Computed values

- triclinic C$_{12}$H$_{12}$Br$_{4}$CuN$_{2}$ (P-1, no. 2), constrained to the C$_{12}$H$_{12}$Cl$_{4}$CuN$_{2}$ lattice: PBEsol+DMFT calculated E$_{gap}$ 0.00 eV
- Ta3W2 (I4/mmm): rMS-RPBEl density of states within about 0.2 eV of the Fermi energy 0.855 states/eV per atom
- triclinic PSiF$_{7}$ (P-1, no. 2): evGW0@PBEsol calculated E$_{gap}$ 7.62 eV
- iridium, +3% equibiaxial strain in (110): GFN1-xTB (tight binding) average volume per atom 15.9 A^3/atom; vs measured: unstrained Ir (Fm-3m): volume 14.15 Å³/atom (diffraction)
- cubic BaZrO3 (Pm-3m): PBEsol+U average volume per atom 14.6 A^3/atom; vs measured: volume 14.73 Å³/atom (diffraction)
- Hf2ZnAl (Amm2): DFT-r2SCAN theoretical density 10.09 g/cm3, avg. NN distance r$_{NN}$ 2.695 Å, cell parameter a 4.141 Å, cell length b 3.289 Å, c lattice constant 10.86 Å, shortest Zn–X distance (X any atom) 2.536 Å
- rhombohedral CS$_{14}$ (R-3m, no. 166), at a pressure of 1.5 GPa: TASK (remark: doubtful) electron effective mass m* 1.71 m₀
- tetragonal Mo$_{2}$Ag$_{2}$NiAl$_{3}$ (P4mm, no. 99): BEEF-vdW formation energy 0.09 eV per atom
- cubic In$_{4}$Sn$_{4}$Bi$_{3}$Sb (P-43m, no. 215): AM05 (remark: doubtful) density of states within about 0.4 eV of the Fermi energy 0.316 states/eV per atom
- rhombohedral In$_{4}$Al$_{3}$Sb$_{7}$ (R3m, no. 160), R3m site ordering, fraction of unlike pairs = 29%: DFT-HSE06 cell parameter a 4.513 Å, c lattice constant 77.42 Å, theoretical density 5.079 g/cm3, avg. NN distance r$_{NN}$ 2.732 Å
- cubic Cs$_{2}$LiYI$_{6}$ (Fm-3m, no. 225): DFT-r2SCAN (remark: doubtful) hole effective mass m$_{h}$* harmonically averaged over directions 0.928 m₀
- K2InAsI6 (#146): DFT-r2SCAN average volume per atom 43.0 A^3/atom
- monoclinic BaMnSb$_{2}$O$_{8}$ (C2/m, no. 12), parallel spin configuration: DFT (LDA) average volume per atom 14.2 A^3/atom
- rhombohedral Hg$_{4}$SrAs$_{2}$ (R-3m, no. 166): mBEEF density of states within about 0.2 eV of the Fermi energy 0.274 states/eV per atom
- cubic MnCo$_{7}$ (Fm-3m, no. 225), +1% (110) biaxial strain, out-of-plane dimension fixed: DFT-PBEsol largest local magnetic moment (spin contribution) 2.351 Bohr magnetons, E$_{strain}$ 2.424 meV per atom
- BiN9 (R-3): MVS electron effective mass m* 1.52 m₀